According to revPBE, a neutral N vacancy (next to 3 Ga and 1 In) in GaInN2 in R3m (28-atom simulation cell) has a calculated widest gap near the Fermi level of 1.468 eV and a calculated gap between filled and empty levels of 0.000 eV. In the lab, In0.5Ga0.5N (alloy, wurtzite, P63mc) shows a band gap of 1.75 eV (film, 295 K, optical absorption).

At the PBEsol level, a neutral Li vacancy (site 3 of 3) in Li7O6Sb in R3 (28-atom simulation cell) shows a calculated widest gap near the Fermi level of 3.644 eV and a calculated gap between filled and empty levels of 0.000 eV.

At the HSE06@PBE level, Ge3SSe3Sn in Pm shows a calculated widest gap near the Fermi level of 1.154 eV and a calculated gap between filled and empty levels of 1.154 eV.

According to LDA, GeSi9 in Cm (remark: doubtful: the k-points may have missed a band edge, or a crossing of bands) has a calculated widest gap near the Fermi level of 0.660 eV and a calculated gap between filled and empty levels of 0.660 eV.

According to HSEsol, a neutral Te vacancy in a sheet of Sb2SeTe2 (35-atom simulation cell) has a calculated widest gap near the Fermi level of 0.683 eV and a calculated gap between filled and empty levels of 0.683 eV.

At the LDA level, α-quartz silicon(IV) oxide shows a calculated widest gap near the Fermi level of 5.705 eV and a calculated gap between filled and empty levels of 5.705 eV. In the lab, it shows a band gap of 9.0 eV (quartz, approximate).

At the r2SCAN level, Zn substituting for In in ScInSi2O7 in C2 (1 in 4) shows a calculated widest gap near the Fermi level of 4.315 eV and a calculated gap between filled and empty levels of 0.032 eV.

At the TPSS level, a neutral In-on-Al antisite in InGa2AlO6 in R3 (40-atom cell) shows a calculated widest gap near the Fermi level of 2.675 eV and a calculated gap between filled and empty levels of 2.675 eV.

At the r2SCANh level, Ba3P4 in Cc shows a calculated widest gap near the Fermi level of 1.185 eV and a calculated gap between filled and empty levels of 1.185 eV.

According to PBE+D3, sulfohalite (ClFNa6O8S2) has a calculated widest gap near the Fermi level of 4.937 eV and a calculated gap between filled and empty levels of 4.937 eV.

According to LDA, Ge5Si4Sn in Cm has a calculated widest gap near the Fermi level of 0.283 eV and a calculated gap between filled and empty levels of 0.283 eV.

According to r2SCAN, AlGaInSb3 in Imm2 has a calculated widest gap near the Fermi level of 0.658 eV and a calculated gap between filled and empty levels of 0.658 eV.